Calculated properties

We ran r2SCAN on Ho$_2$PtAl$_3$ in P6$_3$/mmc, #194 and found that its V/N is 18.9 Å³ per atom.
We ran r2SCAN on Cr3Si in Pm-3n (no spin) and found that its V/N is 11.2 Å³ per atom. Experiment gives Cr3Si (Pm-3n) a volume of 11.81 Å³/atom (diffraction).